Simulation summary

At the DFT (PBE) level, bismuth antimonate (space group Cmmm) shows a calculated minimum direct band gap of 1.828 eV.

According to HSE06+D3(BJ)-ATM, MgZnO2 (space group P3m1) has a calculated minimum direct band gap of 3.410 eV. As measured, MgZnO2 (alloy, P63mc) has a band gap of 4.5 eV (film).

At the PBE+D3(BJ) level, 2H-tungsten diselenide (under biaxial strain of +1% in the (0001) plane) shows a calculated minimum direct band gap of 1.438 eV. Experimentally, unstrained WSe2 (2H, P63/mmc) has a smallest direct gap of 1.73 eV.

According to HSE06@PBE, InGaS3 (space group R-3) has a calculated minimum direct band gap of 1.280 eV. In experiments on InGaS3 (P61), the band gap is 2.73 eV (imaging spectroscopic ellipsometry).

According to HSE06 hybrid DFT, Mg2ZrSiO6 (space group R3) has a calculated minimum direct band gap of 6.450 eV.

According to HSE06@PBE, YGe2SbTe5 (space group P3m1) has a calculated minimum direct band gap of 0.803 eV.

At the DFT-LDA level, lanthanum zirconate pyrochlore (-1.6% [001] uniaxial strain) shows a calculated minimum direct band gap of 3.745 eV.

At the PBE+D3(BJ) level, Hf2ZrSe6 (space group P-3m1) (under biaxial strain of +1.2% in the (0001) plane) shows a calculated minimum direct band gap of 0.917 eV.

At the PBE+D3(BJ) level, alpha-zinc phosphide (space group P4_2/nmc) ((001) in-plane biaxial strain of +1.6%, no out-of-plane cell relaxation) shows a calculated minimum direct band gap of 0.277 eV. Measurements on unstrained Zn3P2 (P42/nmc) find a band gap of 1.5 eV.

According to DFT-LDA, CsCl-type cesium bromide (space group Pm-3m) has a calculated minimum direct band gap of 4.046 eV. In experiments on it, the band gap is 7.3 eV.

At the DFT-LDA level, α-PbO2-type tin dioxide (space group Pbcn) shows a calculated minimum direct band gap of 0.862 eV. Measurements on SnO2 (Pbcn) find a band gap of 3.74 eV (film, optical transmission).

According to HSE06@PBE, wurtzite zinc oxide (under biaxial strain of -1.5% in the (0001) plane) has a calculated minimum direct band gap of 2.569 eV. Experiment gives unstrained ZnO (P63mc) a band gap of 3.37 eV (300 K).